Simulation summary

Crystal	Symmetry	System	Functional	Volume [Å³/atom]	experiment
RaBaFe4O8	P312	-	r2SCAN+U	16.6	-
MgRu2Sb	P63/mmc	-	DFT-r2SCAN	17.1	-
hexagonal Zr5ZnSn3	P63/mcm	-	DFT-PBE	21.5	-
AgBI4	Aea2	-	r2SCAN+rVV10	35.6	-
Nb2P5	P21/m	-	DFT-r2SCAN	16.0	-
tetragonal HgAu2S2	I-42d	-	r2SCAN+rVV10	26.1	-
tetragonal MnGa3As4	I-42m	-	DFT-PBE	23.6	-
CoTi2O5	Cmcm	-	r2SCAN+U	11.5	-
monoclinic RbVWO6	Cc	ISPIN = 1	DFT-r2SCAN	14.7	-
(N2S3)(HSO4)	P-1	-	r2SCAN+D4	14.8	-
hexagonal CaCoNi4	P6/mmm	-	DFT-r2SCAN	13.5	-
Sr2CoWO6	P21/c	-	r2SCAN+U	12.5	volume 12.39 Å³/atom (diffraction)
cubic GdHg7	Fm-3m	-	DFT-r2SCAN	25.3	-
triclinic IrSBr5	P-1	-	r2SCAN+rVV10	29.2	-
tetragonal Na5Te3	I4/m	-	DFT-r2SCAN	28.3	-
tetragonal NbVO4	I41md	-	DFT-PBE	11.1	-
tetragonal VNF	P42/m	-	DFT-PBE	11.0	-
CuNbS2	P63mc	-	DFT-PBE	16.6	-
orthorhombic CaCo4O5	Pna21	-	r2SCAN+U	12.8	-
tetragonal Pt8In2As	P4/mmm	-	DFT-r2SCAN	16.3	-
RhSn4	R-3m	-	DFT-r2SCAN	24.4	-
hexagonal cobalt(II) oxide	P63/mmc	-	r2SCAN+U+rVV10	9.6	CoO (Fm-3m): volume 9.71 Å³/atom (diffraction)
orthorhombic chromium oxyhydroxide	Pnma	-	r2SCAN+rVV10	8.0	CrO(OH) (Pmn21): volume 7.70 Å³/atom (diffraction)
trigonal Li2PtS3	P-31m	-	r2SCAN+rVV10	16.1	-